We ran MACE-MPA-0 (machine-learned potential) on LiGeN [P6_3mc] and found that its V/N is 12.6 Å^3/atom.
When ordered TlCd0.5Zn0.5F3 [P4/mmm] (-1.2% biaxial strain in the (001) plane) is calculated with r²SCAN, the V/N is 15.4 Å^3/atom.
When ZrGeO4 [I4_1/amd] (-1% biaxial strain in the (001) plane) is calculated with r²SCAN, the V/N is 11.6 Å^3/atom. Experimentally, unstrained ZrGeO4 (I41/a) has a volume of 10.41 Å³/atom (diffraction).
We ran PET-MAD-S 1.6 (machine-learned potential) on Ga3Al3P2Sb4 [P3m1] and found that its V/N is 26.3 Å^3/atom.
When Cu2TlBSe4 [I-4] is calculated with LDA, the V/N is 19.9 Å^3/atom.
We ran MACE-MPA-0 (machine-learned potential) on BaGaAl [P4/nmm] and found that its V/N is 28.6 Å^3/atom.
When ordered ZnSn0.5Si0.5As2 [I-42m] (-0.8% biaxial strain in the (001) plane) is calculated with GGA-PBEsol, the V/N is 22.8 Å^3/atom.
When CaCdGe [P4/nmm] is calculated with HSE06, the V/N is 24.0 Å^3/atom.
When Mg4NiRh [Cmmm] (-2% biaxial strain in the (010) plane) is calculated with r2SCAN-L, the V/N is 16.2 Å^3/atom.
When BaPdZn2 [R3m] is calculated with r²SCAN, the V/N is 24.3 Å^3/atom.
When L12 TaRh3 (-2.4% uniaxial strain along [110]) is calculated with GGA-PBEsol, the V/N is 14.0 Å^3/atom. As measured, unstrained TaRh3 (Pm-3m) has a volume of 14.38 Å³/atom (diffraction).
When Mg6Al2N [Fm-3m] is calculated with r2SCAN+SOC, the V/N is 18.1 Å^3/atom.
We ran GGA-PBEsol on KYIn2I2Cl4 [P1] and found that its V/N is 35.5 Å^3/atom.
We ran r2SCAN0+SOC on In2Ga5Sb7 [R3m] and found that its V/N is 29.9 Å^3/atom.
When B5N4P [I-4] is calculated with GGA-PBEsol, the V/N is 6.9 Å^3/atom.
We ran PET-OMat-S (machine-learned potential) on Ta10ZrV [C2/m] and found that its V/N is 18.2 Å^3/atom.